{"compound": "GaAlS3", "space_group": "C2/m, monoclinic", "method": "r2SCAN+rVV10", "electron effective mass along the b axis [m₀]": 0.56, "conduction-band effective mass at 6° from the a axis [m₀]": 1.2, "electron effective mass at 6° from the normal to the ab plane [m₀]": 5.3}
{"compound": "Ga3AlN4", "space_group": "Cm, monoclinic", "method": "hybrid DFT (HSE06)", "calculated E_g (direct) [eV]": 3.73, "bandgap calculated with spin–orbit coupling (SOC) [eV]": 3.73, "experiment": "Al0.25Ga0.75N (alloy, amorphous): optical gap = 4.1 eV (film, from transmission cutoff near 300 nm, UV-visible transmission); Ga3AlN4 (alloy, P63mc): band gap = 3.95 eV (film, 106 nm, 300 K, spectroscopic ellipsometry)"}
{"compound": "ScAlF6", "space_group": "R-3, rhombohedral", "method": "DFT (r2SCAN)", "heat of formation [eV atom⁻¹]": -4.07}
{"compound": "Ca3Ag2In9", "space_group": "Immm, orthorhombic", "method": "DFT (r2SCAN)", "In–In nearest-neighbor distance [angstrom]": 2.84, "NN Ag–In separation [angstrom]": 2.91, "NN Ca–Ag separation [angstrom]": 3.32, "NN Ca–In separation [angstrom]": 3.38}
{"compound": "GdRu2", "space_group": "P63/mmc, hexagonal", "method": "DFT (r2SCAN)", "Im ε_inter at ħω = 0.5 eV": 73, "Im ε_inter at ħω = 0.75 eV": 62, "Im ε_inter at ħω = 1 eV": 56, "Im ε_inter at ħω = 1.25 eV": 42, "Im ε_inter at ħω = 1.5 eV": 43, "Im ε_inter at ħω = 2 eV": 31}
{"compound": "LaPd4As2", "space_group": "P42/mnm, tetragonal", "method": "DFT (r2SCAN)", "absorption cross section per unit volume of a small sphere in water from 400 to 700 nm [μm²/μm³]": 19, "absorption cross section per unit volume of a small sphere in water from 700 to 1350 nm [μm²/μm³]": 5.6}
{"compound": "Y2Ni3IrP4", "space_group": "P-4m2, tetragonal", "method": "DFT (r2SCAN)", "Im ε_inter at ħω = 3 eV": 13, "Im ε_inter at ħω = 5 eV": 8.7}
{"compound": "Na4VO4(OH)", "space_group": "Pnma, orthorhombic", "method": "DFT (r2SCAN)", "n-type DOS effective mass [m₀]": 8.9, "CB effective density of states at 300 K [cm^-3]": 6.7e+20, "ΔE to next CB [eV]": 0.00, "hole mass [m₀]": 16, "m_dh* [m₀]": 21, "effective DOS N_v (T = 300 K) [cm^-3]": 2.4e+21}
{"compound": "C8H8Cl4N4Pt", "space_group": "Cmce, orthorhombic", "method": "r2SCAN+rVV10", "heat of formation [eV atom⁻¹]": -0.16}
{"compound": "BaGeB2S6", "space_group": "P1, triclinic", "method": "DFT (r2SCAN)", "electron effective mass at 17° from the normal to the ab plane [m₀]": 0.65, "electron effective mass at 17° from the b axis [m₀]": 2.4, "conduction-band effective mass at 16° from the a axis [m₀]": 5.1}
{"compound": "Ba3SrY2Sb2O12", "space_group": "R3", "method": "DFT (r2SCAN)", "bulk/shear modulus ratio": 2.13, "longitudinal wave velocity [km s⁻¹]": 6.07, "shear wave velocity [km s⁻¹]": 3.26, "Debye-averaged speed of sound [km s⁻¹]": 3.64, "Debye temperature θ_D [K]": 441, "minimum lattice contribution to the thermal conductivity [W/(m·K)]": 1.2}
{"compound": "KCr3F9", "space_group": "Amm2, orthorhombic", "method": "r2SCAN+U", "calculated energy gap for the semiconducting spin direction [eV]": 7.03}
{"compound": "SrAuAl6", "space_group": "P4/mmm", "method": "DFT (r2SCAN)", "remark": "metallic, and in good metals electrons carry most of the heat", "electron thermal conductivity k_e at 300 K (WF law) [W/(m·K)]": 49, "bulk/shear modulus ratio": 1.72, "longitudinal wave velocity [km s⁻¹]": 5.46, "shear wave velocity [km s⁻¹]": 3.12, "Debye-averaged speed of sound [km s⁻¹]": 3.47, "Debye temperature θ_D [K]": 378, "minimum lattice contribution to the thermal conductivity [W/(m·K)]": 0.87}
{"compound": "Cs2InW3O12", "space_group": "R-3m, rhombohedral", "method": "hybrid DFT (HSE06)", "calculated band gap [eV]": 0.00}
{"compound": "CsRb(N3)2", "space_group": "I422, tetragonal", "method": "DFT (r2SCAN)", "basal-plane hole effective mass [m₀]": 2.9, "m_h* along c [m₀]": 21}
{"compound": "Au3Sn2Bi2", "space_group": "C2/m, monoclinic", "method": "r2SCAN+rVV10", "Au 5d PDOS at E_F (states/eV/Au atom)": 0.086, "Sn 5s PDOS at E_F (states/eV/Sn atom)": 0.077, "Sn 5p PDOS at E_F (states/eV/Sn atom)": 0.37, "Bi 6s PDOS at E_F (states/eV/Bi atom)": 0.027, "Bi 6p PDOS at E_F (states/eV/Bi atom)": 0.51}
{"compound": "FeCo", "space_group": "Amm2, orthorhombic", "method": "DFT (r2SCAN)", "number of electrons in occupied 3d states per Fe atom": 6.7, "E_F-referenced center of mass of the occupied Fe 3d partial DOS [eV]": -3.09, "number of electrons in occupied 3d states per Co atom": 7.7, "E_F-referenced center of mass of the occupied Co 3d partial DOS [eV]": -3.04}
{"compound": "Li2Cu5Si4O14", "space_group": "P-1, triclinic", "method": "r2SCAN+U", "NN Si–O separation [angstrom]": 1.60, "NN Cu–O separation [angstrom]": 1.88, "NN Li–O separation [angstrom]": 1.95}
{"compound": "MoFe3", "space_group": "P4/mmm, tetragonal", "method": "DFT (r2SCAN)", "absorption cross section per unit volume of a small sphere in water from 400 to 700 nm [μm²/μm³]": 11, "absorption cross section per unit volume of a small sphere in water from 700 to 1350 nm [μm²/μm³]": 4.1}
{"compound": "Cs2RbVF6", "space_group": "R-3m", "method": "r2SCAN+U", "magnetic moment per atom [μ_B/atom]": 0.20}
{"compound": "Ru3Ir5", "space_group": "Cmmm, orthorhombic", "method": "DFT (r2SCAN)", "intensity reflection coefficient at 450 nm [%]": 75, "intensity reflection coefficient at 550 nm [%]": 74, "intensity reflection coefficient at 633 nm [%]": 75, "intensity reflection coefficient at 650 nm [%]": 75}
{"compound": "K3Bi3SnS8", "space_group": "R-3m, rhombohedral", "method": "r2SCAN+rVV10 shifted to the HSE06 gap", "static refractive index n(0)": 2.60, "high-frequency dielectric constant ε_∞": 6.74, "RI at 589 nm": 2.83, "birefringence Δn at long wavelengths": 0.269, "birefringence Δn at 589 nm": 0.380, "photon energy at which the direct absorption coefficient reaches 1 μm⁻¹ [eV]": 2.57}
{"compound": "Sc3AsSe2", "space_group": "C2/m, monoclinic", "method": "DFT (r2SCAN)", "wavelength of the reflectance dip [nm]": 650, "dip reflectivity R_dip [%]": 14}
{"compound": "Hf3GeAs2", "space_group": "Immm, orthorhombic", "method": "DFT (r2SCAN)", "ε′(633 nm)": 6.8, "imaginary dielectric function ε_2(633 nm)": 10}
{"compound": "Na3PaPu3Te8", "space_group": "R-3m, rhombohedral", "method": "r2SCAN+rVV10", "hull distance [meV atom⁻¹]": 9, "cohesive energy of the solid [eV atom⁻¹]": 4.05, "crystal density [g/cm3]": 6.63, "DFT+SOC formation energy [eV atom⁻¹]": -1.271}
{"compound": "Cs3SrPu2O9", "space_group": "Cm", "method": "r2SCAN+U", "net spin moment μ_S from a spin-orbit calculation [μB per formula unit]": 0.92}
{"compound": "Y2Zn3In3", "space_group": "Pmmm, orthorhombic", "method": "DFT (r2SCAN)", "Im ε_inter at ħω = 0.5 eV": 31, "Im ε_inter at ħω = 0.75 eV": 26, "Im ε_inter at ħω = 1 eV": 27, "Im ε_inter at ħω = 1.25 eV": 31, "Im ε_inter at ħω = 1.5 eV": 40, "Im ε_inter at ħω = 2 eV": 31}
{"compound": "Cu4HfS4", "space_group": "I-42m, tetragonal", "method": "r2SCAN shifted to the HSE06 gap", "static refractive index n(0)": 2.65, "high-frequency dielectric constant ε_∞": 7.04, "RI at 589 nm": 2.85, "birefringence Δn at long wavelengths": 0.027, "birefringence Δn at 589 nm": 0.028, "ν_d": 10}
{"compound": "Cs4K3NaCl8", "space_group": "R-3m", "method": "r2SCAN+rVV10 shifted to the HSE06 gap", "static refractive index n(0)": 1.58, "high-frequency dielectric constant ε_∞": 2.50, "RI at 589 nm": 1.60, "birefringence Δn at long wavelengths": 0.004, "birefringence Δn at 589 nm": 0.005, "ν_d": 49}
{"compound": "CoNi9Al2", "space_group": "P-1, triclinic", "method": "DFT (r2SCAN)", "NN Ni–Al separation [angstrom]": 2.43, "Ni–Ni nearest-neighbor distance [angstrom]": 2.43, "NN Co–Ni separation [angstrom]": 2.45}
{"compound": "LaCuGa3", "space_group": "I4mm, tetragonal", "method": "DFT (r2SCAN)", "size of the Cu NMR quadrupolar coupling C_Q [MHz]": 2.85, "highest NQR transition frequency for Cu [MHz]": 1.43}
{"compound": "Ca2LaZn3", "space_group": "Cmmm, orthorhombic", "method": "DFT (r2SCAN)", "mean atoms-in-molecules (AIM) basin volume for Ca [Å³]": 15.5, "mean atoms-in-molecules (AIM) basin volume for La [Å³]": 25.8, "mean atoms-in-molecules (AIM) basin volume for Zn [Å³]": 31.4}